* cubic perovskite SrNbO3 (space group Pm-3m), -1.5% uniaxial strain along [110]: DFT (PBE) calculated band gap Eg 0.00 eV
* indium(I) oxide (space group Pn-3m): PBE+SOC calculated band gap Eg 0.00 eV
* ordered W0.25Mo0.75S1.75Te0.25 (space group P3m1), biaxially strained by +2% in the (0001) plane: PBE+D3(BJ) (remark: doubtful: the gap is so narrow that the bands may be crossed or inverted) calculated band gap Eg 0.03 eV
* Al4Ga4NP7 (space group Cm): DFT (PBE) calculated band gap Eg 0.28 eV
* ordered Hf0.25Zr0.75O2 (space group P-4m2), under uniaxial strain of -3% in the [001] direction: DFT (PBE) calculated band gap Eg 3.84 eV
* CsInCl3 (space group P63/mmc): HSE03 calculated band gap Eg 0.00 eV [expt.: CsInCl3 (charge-ordered distorted double perovskite, I4/m): optical gap 3.0 eV (300 K, optical absorbance)]
* alpha-Sn (space group Fd-3m), +1% biaxial strain in the (001) plane: PBE+D3(BJ) calculated band gap Eg 0.00 eV [expt.: unstrained Sn (Fd-3m): band gap 0 eV (at an unstated temperature)]
* MnTiSr2O6 (space group P4/mmm), ordering with P4/mmm symmetry, 67% of pairs unlike: DFT (PBE) (remark: doubtful: so small a gap may close between the k-points) calculated band gap Eg 0.09 eV
* Ti2GeSi3 (space group C222), +1.5% uniaxial strain along [001], other dimensions held: DFT (PBEsol) calculated band gap Eg 0.00 eV
* AlRuBi2O6 (space group P4/mmm), at 8 gigapascals: HSEsol calculated band gap Eg 0.00 eV
* SbGaP2 (space group P-4m2): DFT (PBEsol) calculated band gap Eg 0.00 eV
* Nb2TaN3 (space group Cm): DFT (PBE) calculated band gap Eg 0.00 eV